Simulation summary

| Formula | Symmetry | System | Functional | Cell volume per atom [Å³/atom] | experimental value |
|---|---|---|---|---|---|
| tetragonal ordered Cd0.5Zn0.5Se | #115 | - | Stillinger-Weber (force field) | 25.1 | - |
| orthorhombic lead tin zirconium oxide (Pb3SnZr2O9) | #65 | at 12 GPa | SevenNet-l3i5 (machine-learned potential) | 13.7 | - |
| tetragonal Ir-Pt-Co-Al compound IrPtCoAl3 | #99 | +1.6% uniaxial strain along [100] | PET-OMat-S (machine-learned potential) | 13.4 | - |
| monoclinic ordered GeS0.25Se0.75 | #4 | +1.2% uniaxial strain along [010] | rev-vdW-DF2 | 22.9 | - |
| rhombohedral GeS | #160 | +0.75% biaxial strain in the (0001) plane | PET-OMat-S (machine-learned potential) | 21.2 | unstrained GeS (Pnma): volume = 20.48 Å³/atom (diffraction) |
| L11 PtCu | R-3m | +2% biaxial strain in the (0001) plane | DFT-PBE | 14.4 | - |
| tetragonal titanium molybdenum nitride (TiMoN) | #109 | -0.8% biaxial strain in the (001) plane | DFT-PBE | 12.2 | - |
| GeSi2O6 | C2 | - | MACE-MPA-0 (machine-learned potential) | 13.6 | - |
| cubic BaCaYBiO6 | #216 | - | MACE-MPA-0 (machine-learned potential) | 16.1 | - |
| tetragonal Fe-Pt-Ni compound Fe2PtNi9 | #123 | -2% uniaxial strain along [100] | EAM (force field) | 11.1 | - |
| B31 NiSi | - | - | DFT-PBEsol | 11.8 | volume = 12.10 Å³/atom (diffraction) |
| In3PNSb | Imm2 | - | PBE+D4 | 24.8 | - |
| trigonal ordered CuIn0.25Ga0.75O2 | #164 | +3% biaxial strain in the (0001) plane | DFT-PBE | 12.7 | - |
| MgCd2ZnO4 | Pmmm | - | MACE-MPA-0 (machine-learned potential) | 12.0 | - |
| tetragonal ordered Ba0.5Sr0.5ZrO3 | #123 | - | SevenNet-l3i5 (machine-learned potential) | 15.1 | - |
| beta-Ge3N4 | - | started as P63/m | PET-MAD-S 1.6+D3(BJ) (machine-learned potential) | 12.2 | - |
| hexagonal K5SeCl3 | #189 | - | PET-OMAD-S (machine-learned potential) | 43.2 | - |
| monoclinic ordered WS0.75Se1.25 | #8 | -0.75% biaxial strain in the (100) plane | CHGNet 0.3.0+D3(BJ) (machine-learned potential) | 18.8 | - |
| B2 AgZn | - | -1% biaxial strain in the (001) plane | PET-OMAD-S (machine-learned potential) | 15.1 | unstrained AgZn (Pm-3m): volume = 15.72 Å³/atom (diffraction) |
| monoclinic ordered TiSi0.625Ge0.375 | #6 | +3% uniaxial strain along [010] | MACE-MPA-0 (machine-learned potential) | 15.5 | - |
| Al2NP | R3m | -1.5% uniaxial strain along [0001] | DFT (LDA) | 14.6 | - |
| Sn5C4Ge | R3m | at 10 GPa | AM05 | 16.8 | - |
| TiSi2C3 | P3m1 | +1% uniaxial strain along [0001] | DFT-PBE | 11.5 | - |
| orthorhombic niobium titanium oxide (NbTi3O8) | #25 | - | DFT-PBEsol | 17.3 | - |